First-principles data

DFT-PBEsol predicts that BaZnGaSn₂ [I4̄m2] (remark: without LO-TO splitting) has a highest phonon wavenumber at q = 0 (without LO–TO splitting) of 172 1/cm.
DFT-r2SCAN gives CoNiZn₂ [P4/mmm] (remark: without LO-TO splitting) a highest phonon wavenumber at q = 0 (without LO–TO splitting) of 264 1/cm.
MACE-MPA-0 (machine-learned potential) predicts that TiNb2Ru5Al2 [P4/mmm] (remark: without LO-TO splitting) has a highest phonon wavenumber at q = 0 (without LO–TO splitting) of 347 1/cm.
DFT-PBEsol gives InGa3NP2As [Pmm2] (+3% biaxial strain in the (001) plane, other dimensions held) (remark: without LO-TO splitting) a highest phonon wavenumber at q = 0 (without LO–TO splitting) of 515 1/cm.
PET-OMat-S+D3(BJ) (machine-learned potential) gives NbRuP [F4̄3m] (remark: without LO-TO splitting) a highest phonon wavenumber at q = 0 (without LO–TO splitting) of 283 1/cm.
PET-OMat-S (machine-learned potential) predicts that Be₂Zn₃Se₃TeS [Cm] (remark: without LO-TO splitting) has a highest phonon wavenumber at q = 0 (without LO–TO splitting) of 516 1/cm.
Stillinger-Weber (force field) gives HgZn₄S₃Te₂ [Imm2] (remark: without LO-TO splitting) a highest phonon wavenumber at q = 0 (without LO–TO splitting) of 438 1/cm.
DFT-r2SCAN predicts that InGaAl₂N₄ [P4̄2m] (at 5 GPa) (remark: without LO-TO splitting) has a highest phonon wavenumber at q = 0 (without LO–TO splitting) of 711 1/cm.
DFT-PBEsol predicts that Cs₂CoS₂F [P3̄m1] (+0.75% [0001] uniaxial strain) (remark: without LO-TO splitting) has a highest phonon wavenumber at q = 0 (without LO–TO splitting) of 334 1/cm.
PET-OMat-S (machine-learned potential) predicts that La₅Ag [P4/mmm] (+2% equibiaxial strain in (110)) (remark: without LO-TO splitting) has a highest phonon wavenumber at q = 0 (without LO–TO splitting) of 94 1/cm.
DFT-HSE06 gives Rb₂NaNbO₄ [I4̄2m] (remark: without LO-TO splitting) a highest phonon wavenumber at q = 0 (without LO–TO splitting) of 826 1/cm.
DFT-PBEsol gives YAgSe₂ [Pmm2] (remark: without LO-TO splitting) a highest phonon wavenumber at q = 0 (without LO–TO splitting) of 215 1/cm.
HSE06+D3(BJ) predicts that InGaSe₂I₂ [Cm] (-0.75% equibiaxial strain in (010)) (remark: without LO-TO splitting) has a highest phonon wavenumber at q = 0 (without LO–TO splitting) of 268 1/cm.
N12 gives ZrTiZn [I4mm] (remark: without LO-TO splitting) a highest phonon wavenumber at q = 0 (without LO–TO splitting) of 213 1/cm.
r2SCAN+D3(BJ) gives Hf₂TiSe₃Te₃ [P3m1] (at 1.5 GPa) (remark: without LO-TO splitting) a highest phonon wavenumber at q = 0 (without LO–TO splitting) of 279 1/cm.
DFT-r2SCAN predicts that ordered Ge₀.₆₂₅Si₀.₃₇₅ [Pm] (+1.2% equibiaxial strain in (001)) (remark: without LO-TO splitting) has a highest phonon wavenumber at q = 0 (without LO–TO splitting) of 404 1/cm.
MACE-MPA-0 (machine-learned potential) predicts that MnWO₄ [P1̄] (remark: not the ground state; without LO-TO splitting) has a highest phonon wavenumber at q = 0 (without LO–TO splitting) of 819 1/cm. Experiment gives MnWO4 (P2/c) a highest zone-centre phonon of 885 cm⁻¹ (Raman and IR spectroscopy).
DFT-PBEsol predicts that TiTaRuAl3 [Amm2] (remark: without LO-TO splitting) has a highest phonon wavenumber at q = 0 (without LO–TO splitting) of 366 1/cm.
DFT-PBEsol predicts that Ag₂AuGaF₆ [C2/m] (remark: without LO-TO splitting) has a highest phonon wavenumber at q = 0 (without LO–TO splitting) of 541 1/cm.
PET-OMat-S (machine-learned potential) predicts that B8 AlAs (uniaxial strain ∥ [0001]: +2%, transverse dimensions constant) (remark: without LO-TO splitting) has a highest phonon wavenumber at q = 0 (without LO–TO splitting) of 299 1/cm. In the lab, unstrained AlAs (zinc blende, F-43m) shows a highest zone-centre phonon of 363 cm⁻¹ (Raman).
DFT-PBEsol predicts that La2Ba2S3OCl2 [Pm] (remark: without LO-TO splitting) has a highest phonon wavenumber at q = 0 (without LO–TO splitting) of 375 1/cm.
DFT-HSE06 predicts that In₃AlP₃As [Pmm2] (remark: without LO-TO splitting) has a highest phonon wavenumber at q = 0 (without LO–TO splitting) of 399 1/cm.
MACE-MPA-0 (machine-learned potential) gives HfNi5Al4 [P4/mmm] (remark: without LO-TO splitting) a highest phonon wavenumber at q = 0 (without LO–TO splitting) of 339 1/cm.
DFT-r2SCAN gives InGaY₂N₄ [R3m] (+3.6% [112̄0] uniaxial strain) (remark: without LO-TO splitting) a highest phonon wavenumber at q = 0 (without LO–TO splitting) of 657 1/cm.